1. AgINb3O28Y11 (space group P2), (1 0 0)-oriented surface: r2SCAN (remark: may be polar) surface energy per unit area 1.0 J m-2
2. PbSn3O8 (lead tin oxide) (space group P-3m1): HSE06 calculated minimum direct band gap 2.87 eV
3. FeCoSi4 (space group P4/mmm): r2SCAN ΔHf -0.2 eV/atom
4. ordered W0.5Mo0.5O3 (space group P3): r2SCAN shear modulus μ 43 GPa, Young's modulus 100 GPa
5. ordered Ba0.25Sr0.75Te0.5Se0.5 (space group R3m), (11-20)-oriented surface: r2SCAN surface energy per unit area 0.7 J m-2
6. Li12Cu10Te11 (lithium copper telluride) (space group P1): DD-r2SCANH with spin-orbit coupling DD-r²SCANH Eg(min. direct) − Eg(fundamental) 0.23 eV
7. CsAlTe2 (cesium aluminum telluride) (space group C2/c): r2SCAN+rVV10 bulk modulus 14 GPa
8. BeNO4PTh (space group P21/c): HSE06 calculated bandgap 5.8 eV
9. Rb2MgBr4 (rubidium magnesium bromide) (space group I4/mmm): r2SCAN+rVV10 net magnetization 0.0 μ_B/atom
10. Hf8Mo3Re10W2Zn (space group C2/m): PBEsol net magnetization 0.0 μ_B/atom
11. Fe7Cu4Si3 (iron copper silicide) (space group Cmmm), (0 1 0)-oriented surface: RPBE Ead of H using RPBE -0.19 eV, RPBE Ead(CH3) 0.36 eV, relative adsorption energy Ead(H) − Ead(CH3) at the RPBE level -0.55 eV
12. B3O6Y (space group P1): r2SCAN dominant facet family's share of the equilibrium crystal shape (ECS) area 31 %
13. intermetallic TaNi4Be (space group I4/mmm): r2SCAN shear modulus μ 109 GPa, Young's modulus 281 GPa
14. intermetallic Ba4MnCu4Al (space group P21/m): r2SCAN+rVV10 ρ 4.80 g cm⁻³, formation energy with respect to competing phases 59 meV/atom, crystal binding energy relative to isolated atoms 3.31 eV/atom, N(EF) 0.65 per eV per atom
15. O32PtSi15 (space group C2/m): r2SCAN0 ΔHf -2.8 eV/atom
16. Li2PtO3 (lithium platinum oxide) (space group C2/m): HSE06 calculated bandgap 3.8 eV [lab value: band gap 2.3 eV (UV-visible reflectance)]
17. B2LaLuO6 (space group P-1): r2SCAN+U ΔSCF, scaled to measurement est. first 4f-to-5d transition energy of Ce(III) in absorption 4.00 eV
18. V2MnSi6 (vanadium manganese silicide) (space group C222): r2SCAN volume 12 A^3/atom
19. ordered Sb2Te0.5Se2.5 (space group C2/m), (1 0 0)-oriented surface: r2SCAN+rVV10 surface energy per unit area 0.2 J m-2
20. LuHfTaO6 (space group P212121): HSE06, of the electrons alone, at long wavelengths n 2.056, linear birefringence 0.030
21. intermetallic MnIr3 (space group Pm-3m): r2SCAN ρ 18.83 g cm⁻³, crystal binding energy relative to isolated atoms 6.37 eV/atom, N(EF) 0.95 per eV per atom
22. Mn6Ge (manganese germanide) (space group C2/m): r2SCAN ρ 6.75 g cm⁻³, formation energy with respect to competing phases 34 meV/atom, crystal binding energy relative to isolated atoms 3.38 eV/atom, N(EF) 0.67 per eV per atom
23. Lu2S3 (lutetium sulfide) (space group Pnma): r2SCAN+rVV10 ΔHf -2.3 eV/atom
24. Al2C3O9 (space group P63/m), (10-11)-oriented surface: r2SCAN+rVV10 semi-local DFT ionization potential (IP) 8.04 eV, depth of the conduction band minimum below the vacuum level in semilocal DFT 2.11 eV